DFT results

We ran HSE06@PBE on the α-quartz SiO$_{2}$(0001) surface (9.1 Å thick) and found that its E$_{vac}$ − E$_{VBM}$ is 9.76 eV. Measurements on SiO2 (amorphous) find an ionisation energy of 9.4 eV. When the (11-20) surface of LiCuClBr (P3m1) (15.5 Å film) is calculated with r2SCAN+D3(BJ), the E$_{vac}$ − E$_{VBM}$ is 5.11 eV. We ran PBE+D4 on a 2D form of Ga$_{6}$Se$_{3}$TeS$_{2}$ and found that its E$_{vac}$ − E$_{VBM}$ is 5.84 eV. When the AuGaO$_{3}$(010) surface (Cc, #9) (18.8 Å thick) is calculated with PBE+D3(BJ), the E$_{vac}$ − E$_{VBM}$ is 6.34 eV. We ran r2SCAN+D4 on a 2D form of ordered Bi$_{2}$Se$_{0.5}$S$_{2.5}$ (Pm, #6) (2 monolayers) (remark: doubtful) and found that its E$_{vac}$ − E$_{VBM}$ is 6.07 eV. When the Cd$_{5}$MgS$_{5}$Se(10-10) surface (P31m, #157) (12.4 Å thick) is calculated with DFT-r2SCAN, the E$_{vac}$ − E$_{VBM}$ is 6.37 eV. We ran DFT (LDA) on the ilmenite-type LiAsO$_{3}$(11-20) surface (4.8 Å thick) and found that its E$_{vac}$ − E$_{VBM}$ is 7.83 eV. We ran DFT-PBEsol on the LiCuO$_{2}$(100) surface (C2/m, #12) (5.0 Å thick) and found that its E$_{vac}$ − E$_{VBM}$ is 6.13 eV. We ran DFT (LDA) on a 2D form of gamma-GaSe (1L) and found that its E$_{vac}$ − E$_{VBM}$ is 5.99 eV. In experiments on GaSe (phase not stated), the ionisation energy is 5.4 eV. When the ordered Ga$_{0.5}$Al$_{0.5}$P(11-20) surface (P3m1, #156) (11.5 Å thick) is calculated with SCAN, the E$_{vac}$ − E$_{VBM}$ is 5.84 eV. When the TlTaS$_{3}$(010) surface (Pnma, #62) (6.9 Å thick) is calculated with rev-vdW-DF2, the E$_{vac}$ − E$_{VBM}$ is 6.17 eV. When the ilmenite ZnSnO$_{3}$(0001) surface (9.5 Å thick) is calculated with DFT-PBE, the E$_{vac}$ − E$_{VBM}$ is 6.86 eV. We ran PBE0@PBE on the (11-20) surface of NaSnP (P63mc) (7.9 Å film) and found that its E$_{vac}$ − E$_{VBM}$ is 4.34 eV. We ran DFT (LDA) on the ordered Al$_{0.5}$Ga$_{0.5}$As(100) surface (P-4m2, #115) (6.1 Å thick) and found that its E$_{vac}$ − E$_{VBM}$ is 5.29 eV. We ran DFT-PBE on the α-LiAlO$_{2}$(11-20) surface (R-3m, #166) (4.2 Å thick) and found that its E$_{vac}$ − E$_{VBM}$ is 5.26 eV. When the SrBiO$_{2}$Cl(100) surface (Cmcm, #63) (8.5 Å thick) is calculated with DFT-r2SCAN, the E$_{vac}$ − E$_{VBM}$ is 5.99 eV. We ran DFT (LDA) on the (100) surface of Cd5S3Se2 (I-4m2) (6.3 Å film) and found that its E$_{vac}$ − E$_{VBM}$ is 5.92 eV. We ran HSE06@PBE on a 2D form of ordered GeS$_{0.5}$Se$_{0.5}$ (Pmc2$_{1}$, #26) (3 monolayers) (remark: doubtful) and found that its E$_{vac}$ − E$_{VBM}$ is 4.81 eV. In experiments on GeS0.5Se0.5 (alloy, Pnma), the ionisation energy is 5.6 eV (XPS). When the (100) surface of Ga4AlAs5 (I-4) (9.0 Å film) is calculated with DFT-PBE, the E$_{vac}$ − E$_{VBM}$ is 4.87 eV. When the (11-20) surface of R8 Ge (R-3) (12.3 Å film, hydrogen-capped) is calculated with DFT-PBE, the E$_{vac}$ − E$_{VBM}$ is 4.24 eV. When a 2D form of GeBi$_{2}$Te$_{4}$ (R-3m, #166) (1L) is calculated with rVV10, the E$_{vac}$ − E$_{VBM}$ is 5.37 eV. We ran DFT-PBEsol on the chalcopyrite CuGaSe$_{2}$(110) surface (5.9 Å thick) and found that its E$_{vac}$ − E$_{VBM}$ is 5.33 eV. When the Na$_{3}$PS$_{4}$(001) surface (I-43m, #217) (17.3 Å thick) is calculated with PBE+D3, the E$_{vac}$ − E$_{VBM}$ is 5.83 eV. We ran rSCAN on the ordered Sc$_{0.5}$Al$_{0.5}$N(11-20) surface (R3m, #160) (11.5 Å thick) and found that its E$_{vac}$ − E$_{VBM}$ is 4.31 eV. When the (11-20) surface of CuPt-ordered InGaP2 (R3m) (8.0 Å film) is calculated with PBEsol+D3(BJ), the E$_{vac}$ − E$_{VBM}$ is 5.34 eV. When the orthorhombic LaGaO$_{3}$(100) surface (Pnma, #62) (5.5 Å thick) is calculated with DFT-PBEsol, the E$_{vac}$ − E$_{VBM}$ is 5.40 eV. When the (11-20) surface of In2AlAs3 (P3m1) (4.3 Å film) is calculated with DFT-PBE, the E$_{vac}$ − E$_{VBM}$ is 5.29 eV. When a sheet of InS (P63/mmc) (3 layers) is calculated with r2SCAN+D4, the E$_{vac}$ − E$_{VBM}$ is 6.24 eV. We ran PBE+D3(BJ) on a 2D form of Janus PtSSe (2 monolayers) (remark: doubtful) and found that its E$_{vac}$ − E$_{VBM}$ is 5.70 eV. We ran optB88-vdW on a 2D form of WMoS$_{2}$Se$_{2}$ (Pm, #6) (3 monolayers) and found that its E$_{vac}$ − E$_{VBM}$ is 5.26 eV. When the In$_{4}$Se$_{3}$(110) surface (Pnnm, #58) (9.3 Å thick) is calculated with WC, the E$_{vac}$ − E$_{VBM}$ is 4.61 eV. When a sheet of AlCl3 (C2/m) (2 layers) is calculated with PBE+rVV10L, the E$_{vac}$ − E$_{VBM}$ is 7.81 eV.